| compound | symmetry | case | theory | remark | result | experiment |
|---|---|---|---|---|---|---|
| Sn3N4 | I-43d | - | rev-vdW-DF2 | doubtful | hole mass (harmonic mean over directions) 2.994 m_e | - |
| marcasite-type CoAs2 | - | - | RPBE | - | density of states within about 0.2 eV of the Fermi level 0.346 states/eV per atom | - |
| Ba1 O6 Sn1 Sr1 Ti1 | Pmmm | - | rigid-ion Morse (force field) | - | volume 13.1 Å³/atom | - |
| S1 Se1 Zn2 | P3m1 | -3.6% biaxial strain in the (0001) plane | SevenNet-0 (machine-learned potential) | - | volume 20.9 Å³/atom | - |
| Br2 Hg1 | P42/nmc | -3% biaxial strain in the (001) plane | GW (G0W0 from PBE) | - | calculated smallest direct gap 2.463 eV | unstrained Br2 Hg1 (Cmc21): band gap = 3.6 eV (diffuse reflectance) |
| C6 Ca1 | Pm-3m | - | GGA-PBEsol | - | density of states within about 0.2 eV of the Fermi level 0.551 states/eV per atom | - |
| C4 Nb1 Ta1 V1 Zr1 | R3m | - | GGA-PBEsol | - | bulk modulus 300 GPa | - |
| rhombohedral Al4C3 | R-3m | +1.5% biaxial strain in the (11-20) plane | GGA-PBEsol | - | calculated band gap 1.10 eV | unstrained Al4C3 (R-3m): band gap = 2.3 eV (single crystal, optical absorption) |